Calculated properties

## Ag₂ScYS₄ (space group Cmm2, orthorhombic)
r2SCAN+rVV10 results
hole mass (harmonic mean over directions): 0.602 m_e
energy of mixing from YAgS2 and ScAgS2 in the P-421m structure: 4.331 meV/atom

## InMoO₄ (space group Cmmm, orthorhombic)
DFT-r2SCAN results
volume: 12.0 Å³ per atom

## InLuSb₂O₈ (space group Cm, monoclinic)
r2SCAN+D3(BJ)-ATM results
mean electron effective mass: 0.34 electron masses

## NbTaV (space group P3m1, trigonal)
DFT-r2SCAN results
volume: 16.6 Å³ per atom

## LaNi2P2 (space group I4/mmm), -1% biaxial strain in the (001) plane
DFT-r2SCAN results
strain normal to the (001) plane: 5.809 %

## RbKGeAs₂ (space group Ima2, orthorhombic)
PET-MAD-S 1.6 (machine-learned potential) results
volume: 32.5 Å³ per atom

## InAl3P2Sb2 (space group R3m), +0.5% biaxial strain in the (0001) plane
DFT-r2SCAN results
lowest optical phonon at the zone centre (negative if imaginary): 45.14 cm⁻¹

## Al₃Ga₅N₇Sb (space group P3m1, trigonal)
MACE-MPA-0 (machine-learned potential) results
formation energy: -0.64 eV per atom

## InAl2NAs2 (space group P3m1)
DFT-PBEsol results
volume: 20.1 Å³ per atom

## MnP-type NiSi (space group Pnma)
AM05 results
calculated band gap: 0.00 eV
experiment: band gap 0 eV (a metal, no gap)

## ZnCaBaSb₂ (space group Cmc2₁, orthorhombic)
DFT-HSE06 results
calculated smallest direct gap: 0.814 eV

## Nb₃Ta₂Zr (space group P4/mmm, tetragonal)
DFT-r2SCAN results
lattice constant a: 3.335 Å
lattice constant c: 10.15 Å
density: 10.76 g/cm³
mean distance to the nearest neighbour: 2.863 Å

## SnCsFBr₂ (space group P2₁/m, monoclinic), under 1.5 GPa
r2SCAN+SOC results
volume: 29.5 Å³ per atom

## ordered AlSnSe₁.₅S₀.₅ (space group Fmm2, orthorhombic)
DFT-PBEsol results
volume: 24.8 Å³ per atom

## ScZrRuCo (space group P4mm), +2.4% biaxial strain in the (100) plane
optPBE-vdW results
volume: 17.0 Å³ per atom

## Zn₂GeTe₄ (space group I-42m, tetragonal)
DFT-HSE06 results
calculated band gap: 1.35 eV